calcium magnesium selenide (CaMgSe2) (space group P4/mmm, #123) was studied in SevenNet-0 (machine-learned potential), where its Hill-averaged shear modulus GH equals 29.68 GPa, its Hill Young's modulus EH equals 76.40 GPa, its mixing energy relative to MgSe and CaSe in the Fm-3m structure equals 48.61 meV per atom, its isotropic Poisson ratio (VRH) equals 0.287, its isotropic aggregate VP equals 5.062 km s⁻¹ and its shear sound speed (polycrystalline) equals 2.765 km s⁻¹. Within PBE+U, an isolated sheet of CdCl2-type CoCl2 (1 layer thick) is found to have a largest atomic spin magnetic moment of 2.608 Bohr magnetons. Within r2SCAN+rVV10, a sheet of CdI2-type FeBr2 (space group P-3m1) (1 layer) is found to have an E_vac − EF of 5.2 eV. An isolated sheet of 1T-NbSe2 (2-layer slab) was studied in LDA, where its E_vac − EF equals 5.1 eV. As measured, NbSe2 (P63/mmc) has a work function of 5.9 eV. Al4SbAs3 (space group P-43m, #215) was studied in MACE-MPA-0 (machine-learned potential), where its Hill-averaged shear modulus GH equals 30.45 GPa, its Hill Young's modulus EH equals 79.83 GPa, its ω_max(Γ) of the simulation cell equals 328.0 cm^-1 and its mixing energy relative to AlSb and AlAs in the F-43m structure equals 27.98 meV per atom. Within WC, AuCd (space group R-3m) is found to have a mean density of states in a window of roughly ±0.4 eV centred on EF of 0.307 states/eV per atom. The point defect Si_Sb in In3PAsSb (space group Imm2, #44) (substitution level 1/5) was studied in HSE, where its total magnetic moment per cell equals 1.002 Bohr magnetons and its largest atomic spin magnetic moment equals 0.065 Bohr magnetons. Within PET-OMat-S+D3(BJ) (machine-learned potential), TaCu3Se2S2 (space group Cmm2, #35) is found to have a mixing energy relative to Cu3TaS4 and Cu3TaSe4 in the P-43m structure of -4.112 meV per atom. Within r²SCAN, the point defect As_Se in sulvanite-type VCu3Se4 (6.25% As-doped) is found to have a theoretical largest eigenvalue gap in the neighborhood of the Fermi level of 0.821 eV and a theoretical gap between the highest occupied and lowest unoccupied levels of 0.000 eV. The point defect V_N× (next to 3 Ge and 1 Si) in Ge3Si3N8 (space group R-3m, #166) (28 atoms per supercell, pure elements as reference) was studied in SevenNet-0 (machine-learned potential), where its ΔEf equals 2.6 eV. Se substituting for As (next to 3 Al and 3 Ga) in GaAl3As4 (space group C2/m) (under -1.2% of biaxial strain in the (11-20) plane, 6.25% Se) was studied in LDA, where its mean density of states in a window of roughly ±0.4 eV centred on EF equals 0.266 states/eV per atom. An isolated sheet of BN was studied in GGA-PBEsol, where its E_vac − E_VBM equals 5.9 eV. The (101) facet of copper oxide (CuO) (space group P42/mmc, #131) (slab thickness = 15.1 Å) was studied in r²SCAN, where its E_vac − EF equals 5.5 eV. When CuO (tenorite, C2/c) is measured, the work function is 5.3 eV. An isolated sheet of lead selenide (PbSe) (space group Cmcm, #63) (4-layer slab) was studied in optB88-vdW (remark: doubtful), where its electron band mass equals 0.13 m_e. O substituting for N (site 1 of 8) in GeSi5N8 (space group Pm) (12.5% O) was studied in GGA-PBE (remark: doubtful), where its theoretical gap between the highest occupied and lowest unoccupied levels equals 0.295 eV. Within LDA, the point defect V_Ta× in TaSiC2 (space group R3m, #160) (28-atom host supercell) is found to have a mean density of states in a window of roughly ±0.4 eV centred on EF of 0.262 states/eV per atom. wurtzite CdS(10-10) (space group P63mc, #186) (slab thickness = 14.3 Å) was studied in PET-OMAD-S+D3(BJ) (machine-learned potential), where its specific surface energy equals 0.6 J/m^2. A thin (001)-oriented layer of MgCuAl2 intermetallic (around 14 angstroms thick, outermost aluminum swapped out for cadmium) was studied in r²SCAN, where its E_vac − EF equals 4.0 eV. fcc Co(001) (slab thickness = 3.5 Å) was studied in GGA-PBE, where its specific surface energy equals 2.4 J/m^2. When Co (Fm-3m) is measured, the mean surface energy is 1.95 J/m² (solid-vapour, near melting point). The (10-10) facet of AuCu3Sn4 intermetallic (space group P-3m1, #164) (slab thickness = 7.4 Å) was studied in GGA-PBE, where its specific surface energy equals 0.7 J/m^2. Within WC, Al2PAs(100) (space group Pmn21, #31) (slab thickness = 7.9 Å) (remark: doubtful: it includes the strain energy of another functional's geometry) is found to have a specific surface energy of 0.9 J/m^2. A sheet of CdCl2 (space group R-3m) (2 layers) was studied in PBEsol+D3, where its E_vac − E_VBM equals 8.1 eV. Within GGA-PBE, the (11-20) facet of InGaBi2 intermetallic (space group P3m1, #156) (slab thickness = 9.4 Å) is found to have a theoretical Eg of 0.4 eV. Within LDA, the point defect Bi_As in ilmenite-type LiAsO3 (space group R-3, #148) (substitution level 1/8) is found to have an a-axis lattice constant of 4.887 Å, a lattice parameter c of 13.93 Å, a mean distance between the dopant and its 6 nearest neighbours of 2.082 Å and an atomic volume change ΔΩ/Ω0 of 3.807 %. calcite-type TiBO3 (space group R-3c, #167) was studied in GGA-PBE (remark: doubtful), where its mean density of states in a window of roughly ±0.4 eV centred on EF equals 0.522 states/eV per atom and its spin polarization around the Fermi energy equals 99.15 %. orthorhombic HfSrO3(100) (space group Pnma, #62) (slab thickness = 8.7 Å) was studied in r²SCAN, where its E_vac − E_VBM equals 6.0 eV. Within GGA-PBEsol, hafnium titanium silicide (HfTiSi) (space group Cmcm, #63) is found to have an a-axis lattice constant of 3.851 Å, a unit-cell parameter b of 12.17 Å, a lattice parameter c of 4.282 Å, a volumetric mass density of 8.424 g/cm3, a mean nearest-neighbour (NN) spacing of 2.646 Å and a smallest interatomic separation of 2.616 Å. Within r²SCAN, the point defect Nb_Si× (site 2 of 4) in NbTa3Si4C8 (space group P3m1, #156) (48 atoms per supercell, pure elements as reference) (remark: doubtful: it includes the strain energy of another functional's geometry) is found to have a ΔEf of 0.4 eV. Within TPSS, SnCa6GeO2 (space group Fm-3m, #225) (remark: doubtful) is found to have a Hill-averaged shear modulus GH of 48.04 GPa, a Hill Young's modulus EH of 112.9 GPa, an isotropic Poisson ratio (VRH) of 0.175, an isotropic aggregate VP of 5.890 km s⁻¹, a shear sound speed (polycrystalline) of 3.695 km s⁻¹ and a θD from elastic constants of 433.1 K. Within r²SCAN, cubic Sn3Y(111) (slab thickness = 13.4 Å) is found to have a specific surface energy of 0.4 J/m^2. rock-salt NaCl(110) (slab thickness = 7.9 Å) was studied in revPBE, where its theoretical lowest direct band-gap energy E_dir equals 4.507 eV. As measured, bulk NaCl (Fm-3m) has a band gap of 9.0 eV. Within HSE03, Hg2SeTe(11-20) (space group R3m, #160) (slab thickness = 4.6 Å) is found to have an E_vac − E_VBM of 5.5 eV.